DFT results

When AgCu₂AsTe₄ (space group I-42m) is calculated with HISS (remark: doubtful), the theoretical energy band gap is 0.55 eV.
We ran HSE06 on Ti₂MoSi (space group P4₂/mmc) and found that its theoretical energy band gap is 0.00 eV.
We ran LDA on Zn₃S₂Se (space group Cmc2₁) and found that its theoretical energy band gap is 1.72 eV.
When NaAlSe₂ (space group R-3m) is calculated with WC, the theoretical energy band gap is 1.59 eV.
We ran HSE06 on AgHg₂ScSe₃S (space group Cm) (cell parameters taken from AgHg₂GaSe₃S) and found that its theoretical energy band gap is 1.63 eV.
We ran SCAN on Ag₂CaPbBr₆ (space group R3) and found that its theoretical energy band gap is 2.88 eV.
We ran SOGGA on LiSrAs (space group P4/nmm) and found that its theoretical energy band gap is 0.64 eV.
When GaAlIn₂SbAs₃ (space group Pmm2) is calculated with GGA-PBEsol (remark: doubtful: the gap is so narrow that the bands may be crossed or inverted), the theoretical energy band gap is 0.11 eV.
We ran OFR2 on SrCu2O2 (space group I41/amd) and found that its theoretical energy band gap is 1.89 eV. Experiment gives it a band gap of 3.3 eV.
When SnSi₃ (space group P-4m2) (+3% axial strain along [100] at fixed cross-section) is calculated with GW (G₀W₀@r²SCAN), the theoretical energy band gap is 0.76 eV.
We ran r²SCAN on Al₇P₃As₄ (space group R3m) and found that its theoretical energy band gap is 1.62 eV.
When LaPt₂Si (space group R-3m) is calculated with HSE06, the theoretical energy band gap is 0.00 eV.
When PbZnSe2 (space group Cm) (on the lattice of CdZnSe2) is calculated with DSH, the theoretical energy band gap is 2.04 eV.
When WRh₂Al₃ (space group P4/mmm) is calculated with HSE06, the theoretical energy band gap is 0.00 eV.
We ran HSE06 on Al₄NAs₂Sb (space group I-42m) (external pressure of 0.5 GPa) and found that its theoretical energy band gap is 1.37 eV.
We ran PBE0 on TePBr (space group P3m1) and found that its theoretical energy band gap is 1.95 eV.